[DFT-PBEsol] VOF2 (#34), S incorporated on the O sublattice, 1 of 8 replaced (remark: doubtful: this method may have relaxed the cell to another structure than the given one): largest spin moment on one atom = 1.072 μB
[HLE16] LiFeSi2O6(1 1 0) slab (#15), film thickness 12.6 Å (remark: not the ground state): largest spin moment on one atom = 4.008 μB
[r2SCAN+D3(BJ)] NiPSe3 (#148) (remark: not the ground state): largest spin moment on one atom = 1.333 μB
[HISS] 4Hb-TaS2, vanadium incorporated on the Ta sublattice (site 1 of 2), 1 of 12 replaced: largest spin moment on one atom = 2.267 μB
[DFT-PBEsol] LiFeSn2O6 (#15) (remark: not the ground state): largest spin moment on one atom = 3.877 μB
[DFT-r2SCAN] CrAsSe(0 0 1) slab (#198), film thickness 9.0 Å: largest spin moment on one atom = 3.167 μB
[DFT-HSE06] Al2V2O7(0 0 1) slab (#15), film thickness 9.7 Å: largest spin moment on one atom = 0.869 μB
[PBEsol0] ordered Sn0.2Si0.8 (#74), neutral native Si interstitial, 50-site supercell: largest spin moment on one atom = 0.009 μB
[DFT-PBEsol] Rb2Mn3O4 (#2) (remark: not the ground state; doubtful: the moment doesn't fit the electron count, so bands are partly filled on this k-mesh): largest spin moment on one atom = 4.021 μB
[DFT-HSE06] CdCo2F6 (P-31m): largest spin moment on one atom = 2.738 μB
[DFT-PBEsol] GdTe2(1 0 0) slab (#129), film thickness 8.8 Å: largest spin moment on one atom = 6.953 μB
[DFT-r2SCAN] Cs2MgMnCl6 (#139), Te incorporated on the Cl sublattice, 1 of 18 replaced: largest spin moment on one atom = 4.592 μB
[DFT-r2SCAN] In2MnZr2S6 (#12) (remark: not the ground state): largest spin moment on one atom = 4.436 μB
[DFT-r2SCAN] Pd2Co2Ni2Ge3 (#38): largest spin moment on one atom = 1.465 μB
[HISS] TbSeO3Cl(0 1 0) slab (#62), film thickness 3.5 Å: largest spin moment on one atom = 5.868 μB
[DFT-HSE06] Na3SmBr6 (#148): largest spin moment on one atom = 5.047 μB
[DFT-r2SCAN] Ca3CrN3(0 0 1) slab (#63), film thickness 12.5 Å: largest spin moment on one atom = 0.774 μB
[MS1] ordered Mg0.625Zn0.375O (#22), neutral vacancy on the Mg sublattice (site 1 of 3), 32-site supercell: largest spin moment on one atom = 0.258 μB
[N12] CuWO4(0 0 1) slab (#14), film thickness 7.9 Å (remark: not the ground state): largest spin moment on one atom = 0.553 μB
[DFT-HSE06] IrCo3Ni2(11-20) slab (#156), film thickness 7.7 Å (remark: doubtful: the run may have ended in a false, metastable or unconverged electronic or spin state): largest spin moment on one atom = 2.296 μB
[DFT-r2SCAN] Pb2RuBiO6 (P21/c), (001) surface, 4.2 Å film (remark: not the ground state): largest spin moment on one atom = 0.170 μB
[DFT-HSE06] Pd9NiIn2 (#123), Ag incorporated on the Pd sublattice (site 3 of 4), 1 of 18 replaced (remark: doubtful: the run may have ended in a false, metastable or unconverged electronic or spin state): largest spin moment on one atom = 1.443 μB
[HSE12s] HfMoO4 (#65): largest spin moment on one atom = 1.748 μB
[AK13] BaH2Ni3V2O10 (R-3m) (remark: not the ground state): largest spin moment on one atom = 1.626 μB
[DFT-r2SCAN] Y2MnS4 (#141): largest spin moment on one atom = 4.442 μB
[PBEsol+SOC] ZrVAt6 (#162) (remark: doubtful: the moment doesn't fit the electron count, so bands are partly filled on this k-mesh): largest spin moment on one atom = 2.366 μB, largest orbital moment on one atom, in size = 0.150 μB
[DFT (LDA)] MgMn2P2O8F2 (#2): largest spin moment on one atom = 3.833 μB
[DFT-r2SCAN] CaLa2RuO6 (#14): largest spin moment on one atom = 1.308 μB
[DFT-HSE06] Sr2Cu2CoO2Se2(1 0 0) slab (#139), film thickness 7.8 Å: largest spin moment on one atom = 2.552 μB
[DFT-HSE06] MnCo3Ga2 (#65): largest spin moment on one atom = 3.808 μB
[AM05] ordered In0.4Ga0.6P0.8Sb0.2 (#1), neutral vacancy on the In sublattice (site 1 of 2), 30-site supercell: largest spin moment on one atom = 0.280 μB
[PBEsol+SOC] SrGd2O4 (Fd-3m) (remark: doubtful): largest spin moment on one atom = 6.728 μB, largest orbital moment on one atom, in size = 0.017 μB [measured: SrGd2O4 (Pnma): ordered moment 6.8 μB (for Gd, 1.6 K, powder neutron diffraction)]